Calculated properties

Cs3K(TeO3)2 [P321], (01-11) surface, against: Si | HSE06, as a correction to r2SCAN+rVV10 (remark: about 0.6 eV more on a face of like energy) | ionisation energy by HSE06: 4.91 eV | electron affinity by HSE06: 0.20 eV
tetragonal thallium gold sulfide (TlAuS₂) [P4₂/m], (211) surface | HSE06, as a correction to r2SCAN+rVV10 (remark: a learned potential puts a cut that couldn't be used 0.07 J/m² lower) | ionisation energy by HSE06: 6.75 eV | electron affinity by HSE06 at the most stable face: 4.28 eV
trigonal tin iodide (SnI₂) [P3̄m1], (0001) surface | HSE06, with the vacuum from r2SCAN+rVV10 | ionisation energy by HSE06: 5.78 eV | electron affinity by HSE06 at the most stable face: 3.60 eV [experiment: SnI2 (C2/m): ionisation energy 5.64 eV (film, UPS)]
monoclinic MgCdGe₂N₄(010) [Pc], against: water | HSE06, as a correction to r2SCAN+rVV10 | ionisation energy by HSE06: 6.23 eV | electron affinity by HSE06: 3.06 eV
orthorhombic CrWSiO₈(010) [C222₁] | HSE06, as a correction to r2SCAN+rVV10 | ionisation energy by HSE06: 9.59 eV | electron affinity by HSE06 at the most stable face: 6.98 eV
Ba2Sr2Cu2MgScO5TeSeF [P4/nmm], (001) surface | HSE06, as a correction to r2SCAN+rVV10 | ionisation energy by HSE06: 1.78 eV | electron affinity by HSE06 at the most stable face: -0.89 eV
monoclinic cadmium zinc oxide (CdZn₃O₄) [P2₁], (100) surface | HSE06, as a correction to r2SCAN+rVV10 | ionisation energy by HSE06: 6.71 eV | electron affinity by HSE06: 4.70 eV
tetragonal RbAl₂SbTe₂(001) [P4̄m2] | HSE06, as a correction to r2SCAN+rVV10 | ionisation energy by HSE06: 2.04 eV | electron affinity by HSE06 at the most stable face: 0.25 eV